DFT results

Within GGA-PBEsol, Ba2 La1 O6 V1 (space group No. 12) (remark: doubtful) is found to have a hole eff. mass (directional harmonic avg.) of 1.586 m₀.

Within PET-OMat-S+D3(BJ) (machine-learned potential), zinc blende indium(III) phosphide (space group No. 216) (+0.8% uniaxial strain parallel to [001]) (remark: without LO-TO splitting) is found to have a top zone-centre optical mode of 296 cm⁻¹. In the lab, InP (F-43m) shows a highest zone-centre phonon of 304 cm⁻¹ (at room temperature, by Raman scattering, on a single crystal).

Within DFT-LDA, tetragonal BFO (at 3 GPa) is found to have a largest on-site spin moment of 3.520 Bohr magnetons. Experimentally, BiFeO3 (R3c) has an ordered moment of 3.9 μB (for Fe, give or take 0.2, including the spin that spreads onto neighbouring oxygen, at 5 K, by inelastic neutron scattering, on a single crystal).

Within PET-MAD-S 1.6+D3(BJ) (machine-learned potential), Pt1 Se6 Sn2 (space group No. 164) (+1.2% uniaxial strain parallel to [11-20]) is found to have an E(ε) − E(0) of 1.103 meV/atom and a σ (uniaxial, tension positive) of 1.188 GPa.

C1 Ge1 Si1 Sn1 (space group No. 8) was studied in GGA-PBE, where its D(E) averaged from about 0.4 eV below to about 0.4 eV above EF equals 0.183 states/eV per atom.

Within r²SCAN+rVV10, Ga1 N2 Sc1 (space group No. 156) is found to have an electron effective mass m* of 0.47 m₀.

Al1 Cu2 Ga1 O4 (space group No. 164) (-1.2% (0001) biaxial strain) was studied in GGA-PBEsol, where its (0001) out-of-plane strain equals 0.459 %.

Ga1 Se1 Te1 Tl1 (space group No. 160) was studied in PBE+D3(BJ), where its mass per unit volume equals 6.661 g cm⁻³, its ⟨dNN⟩ equals 2.682 Å, its a-axis lattice constant equals 4.118 Å, its c-axis length equals 24.48 Å and its mean bond length between the Tl site and its 4 nearest neighbours equals 2.723 Å.

NiMn2Zn (space group P4/mmm) was studied in GGA-PBEsol (remark: without LO-TO splitting), where its top zone-centre optical mode equals 299 cm⁻¹.

Within GGA-PBEsol, Sn2SiGeO8 (space group P1) (-1.6% biaxial strain in the (010) plane) is found to have a first-shell Ge bond distance (max.) of 1.753 Å and a (010) out-of-plane strain of 1.310 %.

Within GGA-PBE, a sheet of NbSSe (remark: doubtful) is found to have a work function Φ of 5.86 eV.

zinc silicon nitride (ZnSiN2) (space group No. 156) was studied in PET-OMAD-S+D3(BJ) (machine-learned potential), where its lowest zone-centre optic mode frequency (negative when imaginary) equals 172.8 cm⁻¹.

hcp thallium metal (at 3 GPa) was studied in r²SCAN, where its D(E) averaged from about 0.2 eV below to about 0.2 eV above EF equals 0.399 states/eV per atom and its avg. Fermi velocity vF equals 11.91 10⁵ m/s.

Mo1 Ti1 (space group No. 65) (+2% uniaxial strain parallel to [001]) was studied in EAM (force field) (remark: doubtful: it relaxed to a cell whose proportions differ from the given one's by over 8%), where its lowest zone-centre optic mode frequency (negative when imaginary) equals 104.5 cm⁻¹.

Co8 Ge1 Si3 (space group No. 6) (+1.5% (001) biaxial strain) was studied in RPBE, where its D(E) averaged from about 0.4 eV below to about 0.4 eV above EF equals 0.949 states/eV per atom, its spin polarization around the Fermi energy equals -21.33 % and its largest on-site spin moment equals 0.718 Bohr magnetons.

Na4VF7 (space group P1) was studied in PBE+U, where its a-axis lattice constant equals 6.663 Å, its cell length b equals 6.669 Å and its c-axis length equals 6.670 Å.

Within GLLB-SC, Li6NbAsO8 (space group P2) (+3% uniaxial strain along [010], other dimensions held) is found to have a computed Eg of 5.64 eV.

Within r²SCAN+rVV10, Ru2CoPdSi8 (space group P2/m) is found to have a D(E) averaged from about 0.4 eV below to about 0.4 eV above EF of 0.378 states/eV per atom.

Within MACE-MPA-0 (machine-learned potential), a two-dimensional crystal of Mo1 Se4 W1 (strained +2% along both in-plane axes) is found to have a lowest zone-centre optic mode frequency (negative when imaginary) of 95.97 cm⁻¹.

Within HSE, Mo1 Se2 Te2 W1 (space group No. 156) (-1.5% uniaxial strain parallel to [11-20]) is found to have a computed minimum direct band gap of 1.659 eV.

Ru1 Si1 Zr1 (space group No. 189) (+2% (11-20) biaxial strain) was studied in GGA-PBEsol, where its average volume per atom equals 16.0 Å³/atom. As measured, unstrained Ru1 Si1 Zr1 (P-62m) has a volume of 15.78 Å³/atom (diffraction).

Within GGA-PBE, Fe2Co3PdNi2 (space group Pmm2) (+2.4% shear strain between [001] and [010]) is found to have a D(E) averaged from about 0.2 eV below to about 0.2 eV above EF of 0.780 states/eV per atom, a spin polarization around the Fermi energy of -59.48 %, a largest on-site spin moment of 2.838 Bohr magnetons, an E(ε) − E(0) of 2.723 meV/atom and a shear stress τ of 3.087 GPa.

magnesium dioxide (MgO2) (space group No. 166) (shear strain of +5.4% between the [1-100] and [0001] directions) was studied in HSE06@PBE, where its computed minimum direct band gap equals 4.537 eV. When MgO2 (Pa-3) is measured, the optical gap is 4.41 eV (nanostructure, UV-Vis absorption).

Within PW91, Ge3Hf3N8 (space group R3) is found to have a computed minimum direct band gap of 1.240 eV.

Within GFN1-xTB (tight binding), β-tin elemental silicon (space group No. 141) (+2% (001) biaxial strain) is found to have a lowest zone-centre optic mode frequency (negative when imaginary) of 120.8 cm⁻¹.

Ag1 Cu1 Pd1 Sn1 (space group No. 160) (at 12 GPa) was studied in r²SCAN, where its ΔV/V equals -7.654 %.

Within LAK, C1 Ge1 Si2 (space group No. 115) is found to have a ΔHf of 0.33 eV per atom.

SrIn2P2 (space group P63/mmc) (+1.5% uniaxial strain along [0001]) was studied in HSE06@PBE, where its computed minimum direct band gap equals 1.092 eV.

Al1 F5 Ni1 (space group No. 12) (+1.6% (001) biaxial strain) was studied in HSE, where its largest on-site spin moment equals 1.827 Bohr magnetons.

tetragonal barium titanium oxide was studied in B3LYP, where its computed Eg equals 3.68 eV. As measured, it has a band gap of 3.2 eV (undoped).

CdSb (space group Pbca) (+0.75% biaxial strain in the (001) plane) was studied in DFT-LDA, where its first-shell Cd bond distance (max.) equals 3.058 Å and its (001) out-of-plane strain equals -0.653 %.

Within DFT-LDA, a two-dimensional crystal of carbon (C) (uniaxial Δa/a0 = +1.5%, with a the shortest lattice vector) is found to have an E(ε) − E(0) of 6.186 meV/atom and a uniaxial stress (tension positive) of 5.083 N/m.